First-principles data

With MACE-MPA-0+D3(BJ) (machine-learned potential), we obtain for SnSi₂O₆ (C2, #5) a volume of 14 Å^3/atom.

Calculations on Ba₄ICl₇ (Pm, #6) with LDA yield a volume of 28 Å^3/atom.

As measured, Zr (Im-3m) has a volume of 23.72 Å³/atom (diffraction). Calculations on omega-Zr (P6/mmm) with ADP (force field) yield a volume of 23 Å^3/atom.

When Te (P3221) is measured, the volume is 33.77 Å³/atom (diffraction). With PET-OMat-S (machine-learned potential), we obtain for trigonal Te (remark: doubtful: it relaxed to a cell whose proportions differ from the given one's by over 8%) a volume of 35 Å^3/atom.